Simulation summary

Calculations on ZnCdSSe in Pmm2, #25 (external pressure of 1.5 GPa) with PBE+D3(BJ) yield a calculated band gap of 1.00 eV. As measured, Cd0.5Zn0.5S0.5Se0.5 (wurtzite, P63mc) has a band gap of 2.43 eV (film, 300 K, optical transmission).